Simulation summary

| formula | space group | case | measured | method | V/N [A^3/atom] |
|---|---|---|---|---|---|
| ZrHf3O8 | Cmmm | - | - | GGA-PBE | 12.9 |
| cubic FeNi2Cd3 | Fd-3m, no. 227 | - | - | GGA-PBE | 15.9 |
| MgCd2SSe2 | Imm2 | -3.6% biaxial strain in the (001) plane | - | AM05 | 25.9 |
| tetragonal In4PbTe3 | I4/mcm, no. 140 | - | - | GGA-PBEsol | 29.3 |
| hexagonal GaBNP | P-6m2, no. 187 | at 1 GPa | - | PBE+D3(BJ) | 14.9 |
| 1T-SnSe2 | P-3m1, no. 164 | (0001)-plane biaxial strain: +3% | unstrained SnSe2 (P-3m1): volume = 25.74 Å³/atom (diffraction) | PBE+D3(BJ) | 26.0 |
| monoclinic KO3Cl | - | - | volume = 17.05 Å³/atom (diffraction) | GGA-PBEsol | 17.2 |
| cubic ZrSiO4 | F-43m, no. 216 | - | ZrSiO4 (I41/amd): volume = 10.90 Å³/atom (diffraction) | PBE+U | 23.7 |
| trigonal Sr2PbMgNb2O9 | P-3m1, no. 164 | at 10 GPa | - | GGA-PBE | 12.4 |
| hexagonal Mo2CoNiP2 | P-62m, no. 189 | at 3 GPa | - | GGA-PBE | 12.1 |
| monoclinic PbCd5S3Se3 | Cm, no. 8 | - | - | r²SCAN | 28.5 |
| tetragonal SrBaHf2O6 | P4/mmm, no. 123 | - | - | SevenNet-0+D3(BJ) (machine-learned potential) | 14.3 |